DFT (PBEsol) gives Co₃Rh₅ intermetallic (space group P4/mmm, no. 123) (same cell size and shape as Co₃Pd₅) a magnetization M of 0.78 Bohr magnetons per atom.

DFT (PBEsol) gives Fe₃Pt₂ intermetallic (space group P-3m1, no. 164) a formation energy of 0.24 eV per atom.

DFT-LDA predicts that bismuth monotelluride (space group P6₃/mmc, no. 194) (remark: doubtful) has an electronic density of states near the Fermi level (within about 0.2 eV) of 0.787 states/eV per atom and an E − E_rocksalt of 218.4 meV atom⁻¹.

PET-MAD-S 1.6 (machine-learned potential) gives Se₂Si₂TiZr (space group P4mm, no. 99) a Voigt–Reuss–Hill shear modulus of 63.39 GPa, a Young's modulus (Voigt–Reuss–Hill average) of 151.9 GPa, a C11 of 211.2 GPa, a C12 of 68.79 GPa, a C13 of 62.83 GPa and a C33 of 70.76 GPa.

EAM (force field) predicts that TiW₂Al₆ intermetallic (space group C222, no. 21) (external pressure of 9 GPa) has a V/N of 15.9 Å3/atom.

hybrid DFT (HSE06) predicts that As₄GeS₇ (space group P-3m1, no. 164) (same cell size and shape as GeSb₄S₇) has a theoretical energy gap of 0.48 eV.

DFT-LDA predicts that tantalum cobalt silicide (TaCoSi) (space group F-43m, no. 216) has a hole effective mass m_h* harmonically averaged over directions of 0.646 mₑ.

rVV10 gives C₃H₅As₃O₈ (space group Cmc2₁, no. 36) a hole effective mass m_h* harmonically averaged over directions of 1.962 mₑ.

DFT (r2SCAN) gives cesium dichlorobromide (space group P6₃/mmc, no. 194) (under biaxial strain of +3% in the (0001) plane, other dimensions fixed) an electron band mass of 2.09 mₑ.

DFT (PBEsol) gives magnesium lutetium sulfide (MgLu₂S₃) (space group P-3m1, no. 164) a density of 7.074 g cm⁻³, a nearest-neighbor distance averaged over all atoms of 2.593 Å, a unit-cell edge length a of 3.709 Å, a c-axis length of 9.267 Å and an average Lu-site bond length (6 nearest neighbors) of 2.662 Å.

Experimentally, C4H8Cl2N8Zn (P21/c) has a = 4.931, b = 14.616, c = 15.503 Å (single crystal, 293 K, single-crystal X-ray diffraction, on the paper's own axes). r2SCAN+D3(BJ) predicts that C₄H₈Cl₂N₈Zn (space group P2₁/c, no. 14) (external pressure of 3 GPa) has a unit-cell edge length a of 4.770 Å, a lattice constant b of 13.37 Å, a c-axis length of 14.42 Å, a density of 2.199 g cm⁻³, a nearest-neighbor distance averaged over all atoms of 1.233 Å and a d_min(Cl–first shell) of 2.212 Å.

As measured, CaMoO4 (I41/a) at ambient pressure has a band gap of 4.76 eV (single crystal, optical absorption edge). hybrid DFT (HSE06) predicts that scheelite-type calcium molybdate (space group I4₁/a, no. 88) (external pressure of 4 GPa) has a theoretical E_g (direct) of 5.019 eV.

GFN1-xTB (tight binding) predicts that GeSi₅ (space group P-3m1, no. 164) (-2% [0001] uniaxial strain) has an elastic strain energy of 3.930 meV atom⁻¹ and a uniaxial normal stress (compression negative) of -2.816 GPa.

DFT (r2SCAN) gives Cu₂HgSeSnTe₃ (space group Cm, no. 8) a density of 6.538 g cm⁻³, a nearest-neighbor distance averaged over all atoms of 2.549 Å, a unit-cell edge length a of 8.710 Å, a lattice constant b of 8.725 Å, a c-axis length of 7.447 Å and a β (conventional cell) of 125.4 degrees.

DFT (r2SCAN) gives TaNiPt intermetallic (space group C2/m, no. 12) (external pressure of 6 GPa) a unit-cell edge length a of 4.662 Å, a lattice constant b of 8.185 Å, a c-axis length of 9.065 Å, a density of 16.69 g cm⁻³, a nearest-neighbor distance averaged over all atoms of 2.567 Å and a d_min(Ta–first shell) of 2.490 Å.

In the lab, AgAlSe2 (I-42d) shows a band gap of 2.7 eV (powder, diffuse reflectance). GW (G₀W₀@HSE06) predicts that silver aluminum selenide (space group Ama2, no. 40) has a theoretical E_g (direct) of 0.869 eV.

DFT (PBEsol) predicts that TiAg₂Al₄ intermetallic (space group R-3m, no. 166) has a formation energy of -0.16 eV per atom.

DFT (PBEsol) predicts that CrGa2Bi2 (space group Ibam) has a magnetization M of 0.39 Bohr magnetons per atom.

SOGGA predicts that Ni₄Cu₅Al₃ intermetallic (space group P3m1, no. 156) has an electronic density of states near the Fermi level (within about 0.4 eV) of 0.479 states/eV per atom.

vdW-DF-C09 gives MoPt3Cu2 (space group P4/mmm) an electronic density of states near the Fermi level (within about 0.2 eV) of 0.601 states/eV per atom.

DFT (PBEsol) predicts that BaAu intermetallic (space group Pnma, no. 62) has an electronic density of states near the Fermi level (within about 0.2 eV) of 0.631 states/eV per atom.

DFT (r2SCAN) predicts that M-gadolinium niobate has a maximum spin magnetic moment on a single atom of 6.750 μB.

DFT (r2SCAN) predicts that Pd5AuBi4 (space group Immm) (at 6 GPa) has an electronic density of states near the Fermi level (within about 0.2 eV) of 0.414 states/eV per atom.

DFT (PBEsol) predicts that zirconium sulfide (Zr₂S₃) (space group C2/m, no. 12) has a reflectance R at λ = 589 nm of 30.13 %, a refractive index at 589 nm of 1.843, an extinction coefficient at 589 nm of 1.571, a refractive index at 193 nm of 2.209 and an extinction coefficient at 193 nm of 2.051.

hybrid DFT (HSE06) predicts that Lu2Co2O3Se2 (space group I4/mmm) (remark: not the ground state; doubtful) has a theoretical energy gap of 0.23 eV.

PET-OMat-S (machine-learned potential) predicts that Mn₂CoAl₃ intermetallic (space group P4/mmm, no. 123) (biaxial ε_∥ = +1.5%, (001) plane) has a V/N of 12.8 Å3/atom.

optB88-vdW predicts that Au₃Cu intermetallic (space group Pm-3m, no. 221) (biaxial ε_∥ = -2%, (111) plane) (remark: doubtful) has an electronic density of states near the Fermi level (within about 0.2 eV) of 0.292 states/eV per atom and a mean carrier speed at the Fermi energy of 8.964 10⁵ m/s.

HSE06+D3 gives Sb₂Se₂Te (space group R-3m, no. 166) (+2% [0001] uniaxial strain) an average transverse strain of -0.228 %.

When unstrained Tl2MnSnTe4 (I-42m) is measured, a = 8.45 Å. DFT (r2SCAN) predicts that thallium manganese tin telluride (Tl₂MnSnTe₄) (space group I-42m, no. 121) (biaxial ε_∥ = +2%, (001) plane) has a unit-cell edge length a of 8.818 Å, a c-axis length of 7.057 Å, a density of 6.614 g cm⁻³, a nearest-neighbor distance averaged over all atoms of 2.969 Å, a d_min(Mn–first shell) of 2.782 Å and a longest Mn bond length in the first coordination shell of 2.782 Å.

PET-OMat-S (machine-learned potential) predicts that magnesium zinc oxide (Mg₃ZnO₄) (space group Cmmm, no. 65) has a K_0 of 152 GPa.

DFT (PBEsol) predicts that Co₂GaHf₂Pt₂Zn (space group P-4m2, no. 115) (external pressure of 3 GPa) has a V/N of 14.6 Å3/atom.

mTASK predicts that potassium scandium telluride (KScTe₂) (space group P6₃/mmc, no. 194) has a theoretical energy gap of 1.87 eV.